GGA-PBE predicts that Na2CdPb in F-43m has an average volume per atom of 26.4 Å³ per atom. Experiment gives it a volume of 25.22 Å³/atom (diffraction).

r²SCAN gives Br2 Cl1 K1 in P4/nmm an average volume per atom of 36.3 Å³ per atom.

r²SCAN gives orthorhombic LaScO3 in Pnma an average volume per atom of 13.3 Å³ per atom. Experimentally, LaScO3 (Pnma) has a volume of 13.31 Å³/atom (diffraction).

r²SCAN predicts that Ca2 F3 K2 N1 in R-3m has an average volume per atom of 16.8 Å³ per atom.

r2SCAN+rVV10 predicts that Bi4O7 in Pna21 has an average volume per atom of 15.2 Å³ per atom. When Bi4O7 (P-1) is measured, the volume is 15.47 Å³/atom (diffraction).

r2SCAN+D4 gives HgNb2O6 (mercury niobium oxide) in C2/m an average volume per atom of 13.5 Å³ per atom.

r2SCAN+rVV10 gives K2RuPbH6 (potassium ruthenium lead hydride) in Fm-3m an average volume per atom of 13.0 Å³ per atom.

r²SCAN gives Pt5InSi in P4/mmm an average volume per atom of 15.9 Å³ per atom.

r²SCAN gives Bi1 La1 O2 S1 in P3m1 an average volume per atom of 19.2 Å³ per atom.

GGA-PBE gives CsZnBi intermetallic in P213 an average volume per atom of 39.8 Å³ per atom.

r²SCAN predicts that CsPb7 intermetallic in R-3m has an average volume per atom of 37.4 Å³ per atom.

r²SCAN gives Heusler Cu2ZrIn an average volume per atom of 16.3 Å³ per atom. Experimentally, it has a volume of 16.15 Å³/atom (diffraction).

r²SCAN predicts that K2CuAlF6 in I4/mmm has an average volume per atom of 13.4 Å³ per atom.

r²SCAN gives CaHg3 in Pm-3m an average volume per atom of 25.0 Å³ per atom.

r2SCAN+rVV10 predicts that TlIn3Te2 (thallium indium telluride) in P3m1 has an average volume per atom of 31.5 Å³ per atom.

r²SCAN gives C1 Mo2 Si1 V1 in Cmcm an average volume per atom of 12.6 Å³ per atom.